Formula  Space group  Case  Theory  Remark  Result  expt.
MgYAg6  C2/m  -  DFT (PBEsol)  -  bulk modulus 94 GPa  -
CsRbNbVN4  F-43m  -  DFT (r2SCAN)  -  vL (polycrystal) 6.017 km s⁻¹; polycrystalline transverse sound velocity 2.935 km s⁻¹; Debye temperature from elastic constants 363.2 K  -
tetragonal ScGeSe  P4/nmm, no. 129  -  DFT (r2SCAN)  -  a 3.694 Å; c 8.628 Å; mass per unit volume 5.545 g/cc; mean distance to the closest neighbouring atom 2.696 Å; separation of the closest pair of atoms 2.612 Å  -
rhombohedral Fe₃Co₄  R-3m, no. 166  Vac_{Fe}⁰ (next to 8 Co), calculated in a cell of 28 atoms  PBEsol+DMFT  -  maximum dynamically screened moment of a d shell in the paramagnetic state 2.247 μ_B; highest instantaneous on-site magnetic moment of the d electrons 2.588 μ_B  -
monoclinic PbCd₅S₂Se₄  Cm, no. 8  Hᵢ⁰, relative to the pure elements, supercell of 36 atoms  r²SCAN+rVV10  doubtful: it includes the strain energy of another functional's geometry  defect formation energy 1.3 eV  -
Pt2PdB  Cmcm  -  mBEEF  -  average DOS within approximately ±0.2 eV of the Fermi level 0.477 states/eV per atom  -
orthorhombic TiIr₂  Pnma, no. 62  -  DFT (r2SCAN)  -  average DOS within approximately ±0.4 eV of the Fermi level 0.572 states/eV per atom  -
(311) diamond cubic Si surface  -  13.1 Å slab, dangling bonds saturated with H  LAK  -  EA 3.5 eV  -
monoclinic Sr₆ZnIn  C2/m, no. 12  Hf_{Sr} (12-fold site), on 1 of 24 sublattice sites  BEEF-vdW  -  average DOS within approximately ±0.4 eV of the Fermi level 1.056 states/eV per atom  -
(110) tetragonal WCrB₂ surface  I4₁md, no. 109  t_film = 5.3 Å  HISS  -  electron work function 4.8 eV  -
cubic Sc₂Ir₆B  Fm-3m, no. 225  -  DFT (r2SCAN)  -  a 8.011 Å; mass per unit volume 16.20 g/cc; mean distance to the closest neighbouring atom 2.243 Å; average distance d_avg from Sc to the 12 nearest atoms 2.833 Å  a = 7.965 Å (ordered double perovskite boride (boron-vacancy ordered, K2PtCl6-type arrangement), X-ray diffraction)
HfZr3Pd4Cu4In4  P-43m  -  PET-MAD-S 1.6 (machine-learned potential)  -  bulk modulus 129 GPa  -
Zr2In  Cmcm  -  hybrid DFT (HSE06)  -  average DOS within approximately ±0.4 eV of the Fermi level 0.772 states/eV per atom  -
(11-20) rhombohedral Hg₃ZnSe₂Te₂ surface  R3m, no. 160  t_film = 4.4 Å  hybrid DFT (HSE06)  -  theoretical VBM–CBM gap 2.2 eV  -
triclinic InGa₃AlSb₅  P1, no. 1  Vac_{Sb}⁰ (next to 2 Ga and 2 In), calculated in a cell of 30 atoms  TM  -  theoretical E_LUMO − E_HOMO 0.000 eV  -
MgSc5Se6  C2/m  (010) surface, 5.7 Å film  hybrid DFT (HSE06)  -  electron work function 2.8 eV  -
BaRhTeO6  -  (11-20) film, about 8 Å thick (on the ordered crystal's own axes), with S for the outermost O  DFT (r2SCAN)  -  total magnetic moment per atom 0.0 μ_B/atom  -
Ag3Cu  P4/nmm  (101) surface, 8.4 Å film  r²SCAN+SOC  -  average DOS within approximately ±0.2 eV of the Fermi level 0.349 states/eV per atom  -
monoclinic Pd₃AuCu  C2/c, no. 15  -  DFT (PBEsol)  -  heat of formation -0.1 eV/atom  -
Cd5S3Se2  C2  neutral Cd vacancy (site 3 of 3), 30-atom cell  WC  doubtful: the moment doesn't fit the electron count, so bands are partly filled on this k-mesh  theoretical largest energy gap near the Fermi level 0.955 eV; theoretical E_LUMO − E_HOMO 0.000 eV  -
orthorhombic Fe₄GaAl₃  Pmmm, no. 47  -  optB88-vdW  -  average DOS within approximately ±0.4 eV of the Fermi level 1.129 states/eV per atom; spin polarization around the Fermi energy -52.38 %; max. atomic spin moment ms 0.919 μ_B  -
GaAlSb2  C222  Se substituting for Sb, 1 in 16  r²SCAN+D3(BJ)-ATM  doubtful: the cells may differ in a second way, such as a distortion that only some of them made, so their differences needn't come from the stated change  average DOS within approximately ±0.4 eV of the Fermi level 0.349 states/eV per atom  -
monoclinic La₂Zn₃Ga₂  C2/m, no. 12  -  DFT (PBEsol)  -  bulk modulus 66 GPa  -
monoclinic PdPtOCl₂  C2/c, no. 15  -  DFT (r2SCAN)  -  heat of formation -0.5 eV/atom  -
monoclinic CsRbLiSb  P2₁/m, no. 11  -  hybrid DFT (HSE06)  doubtful: it includes the strain energy of another functional's geometry  excess enthalpy over a mechanical mixture of Cmcm Cs₂LiSb and Cmcm Rb₂LiSb -0.325 meV per atom  -
stannite Cu2ZnSiTe4  I-42m  Ni substituting for Zn, 1 in 4  MACE-MPA-0 (machine-learned potential)  -  substitution energy E_sub 0.9 eV  -
orthorhombic Ir₂Ni  Pnma, no. 62  Vac_{Ir}⁰ (site 2 of 2), 24-atom cell, Ir-rich growth conditions  DFT (PBEsol)  -  defect formation energy 1.7 eV  -
monoclinic Ga₂AlN₃  Cc, no. 9  Vac_{N}⁰ (site 1 of 3), calculated in a cell of 36 atoms  hybrid DFT (HSE06)  -  theoretical largest energy gap near the Fermi level 3.051 eV; theoretical E_LUMO − E_HOMO 0.000 eV  Ga2AlN3 (alloy, P63mc): band gap = 4.09 eV (film, photoluminescence peak)
Hf2Ge  P-62m  Zr substituting for Hf (11-fold site), 1 in 18  r²SCAN+SOC  doubtful: it includes the strain energy of another functional's geometry  substitution energy E_sub -0.3 eV  -
rhombohedral TiNbC  R3m, no. 160  Vac_{Ti}⁰ (site 2 of 2), relative to the pure elements, supercell of 24 atoms  DFT (r2SCAN)  -  defect formation energy 4.5 eV  -
S  P32  Co substituting for S (site 2 of 2), 1 in 27  r²SCAN+D3(BJ)  -  average bond length at the dopant site (2 nearest neighbors) 2.212 Å; relative change in mean atomic volume -1.454 %  -
(110) monoclinic Mn₂Fe₃Co₂ surface  C2/m, no. 12  t_film = 7.6 Å  DFT (r2SCAN)  -  E_surf 2.4 J/m²  -